As measured, CuAl2 (I4/mcm) has a bulk modulus of 113.4 GPa (4.2 K, ultrasonic pulse-echo).
Q: What does optB86b-vdW give for khatyrkite (CuAl2)?
A: The B0 is 101 GPa.